crystal & symmetry & theory & remark & net magnetic moment [μB per atom] & observed \\
\hline
monoclinic CaYNiSi$_2$ & C2/m, no. 12 & DFT-r2SCAN & - & 0.00 & - \\
triclinic LiTbO$_2$ & P1, no. 1 & DFT-r2SCAN & 4f moments left out & 0.00 & - \\
spinel HgCr$_2$S$_4$ & - & DFT-PBE & - & 0.86 & saturation moment per atom 0.757 μB (spinel, 4 K) \\
rhombohedral Fe$_3$AlO$_6$ & R3m, no. 160 & DFT-r2SCAN & - & 0.50 & - \\
tetragonal NaAuC$_2$ & P4/mmm, no. 123 & DFT-r2SCAN & - & 0.00 & - \\
orthorhombic FePdIr$_2$O$_6$ & Cmmm, no. 65 & r2SCAN+U & - & 0.23 & - \\
cubic U$_3$Co$_3$Sb$_4$ & I$\bar{4}$3d, no. 220 & DFT-PBE & - & 0.30 & - \\
tetragonal Fe$_2$AlB$_2$ & P4/mbm, no. 127 & DFT-r2SCAN & - & 0.60 & FeAl0.5B (alloy, Cmmm): saturation moment per atom 0.476 μB (2 K, SQUID saturation magnetization) \\
monoclinic CdInAlTe$_4$ & Pc, no. 7 & DFT-r2SCAN & - & 0.00 & - \\
rhombohedral Fe$_2$SiO$_4$ & R3m, no. 160 & DFT-r2SCAN & - & 1.14 & - \\
hexagonal SrAgGe & P6$_3$/mmc, no. 194 & DFT-r2SCAN & - & 0.14 & - \\
monoclinic CaCrRhO$_4$ & P2$_1$/m, no. 11 & r2SCAN+U & - & 0.00 & - \\
ErCrTeO6 & P-31c & r2SCAN+U & 4f moments left out & 0.00 & - \\
trigonal Mn$_3$FeSb$_4$ & P$\bar{3}$m1, no. 164 & DFT-r2SCAN & - & 1.75 & - \\
LaNi9Si2 & I41/amd & DFT-r2SCAN & - & 0.00 & - \\
tetragonal FeAuF$_6$ & I4/m, no. 87 & r2SCAN+U & - & 0.00 & - \\
orthorhombic Cs$_2$O$_3$(ClO$_4$) & Amm2, no. 38 & DFT-r2SCAN & the magnetic order is undecided & 0.10 & - \\
orthorhombic Na$_2$CdSe$_2$ & Iba2, no. 45 & DFT-HSE06 & - & 0.00 & - \\
hexagonal HgTiI$_3$ & P$\bar{6}$c2, no. 188 & r2SCAN+rVV10 & - & 0.00 & - \\
hexagonal Cs$_3$GaTe$_3$ & P$\bar{6}$2m, no. 189 & DFT-r2SCAN & - & 0.00 & - \\
rhombohedral KDyS$_2$ & R$\bar{3}$m, no. 166 & vdW-DF3-opt2 & 4f moments left out & 0.00 & - \\
Ca4Bi2O & I4/mmm & DFT-r2SCAN & - & 0.00 & - \\
triclinic Na$_2$RuVO$_6$ & P1, no. 1 & r2SCAN+U & - & 0.00 & - \\
hexagonal MnSc$_2$GaO$_6$ & P$\bar{6}$m2, no. 187 & DFT-r2SCAN & - & 0.00 & - \\
Na4CuF5 & R-3m & DFT-PBEsol & - & 0.00 & - \\
tetragonal MgOs$_2$Si$_2$ & I4/mmm, no. 139 & DFT-r2SCAN & - & 0.00 & - \\
monoclinic V$_5$C$_3$H$_2$ & C2/m, no. 12 & DFT-r2SCAN & - & 0.00 & - \\
orthorhombic Ti$_2$N$_2$ICl & Pmm2, no. 25 & rev-vdW-DF2 & - & 0.00 & - \\
orthorhombic Nb$_5$AuBeGe & Fmmm, no. 69 & DFT-r2SCAN & - & 0.00 & - \\
tetragonal Np$_2$Rh$_{10}$As$_7$ & I4/mmm, no. 139 & DFT-PBE & - & 0.00 & - \\
orthorhombic CsMnFeTe$_3$ & C222$_1$, no. 20 & r2SCAN+rVV10 & - & 0.00 & - \\
monoclinic Cs$_2$KYF$_6$ & P2$_1$/c, no. 14 & DFT-r2SCAN & - & 0.00 & - \\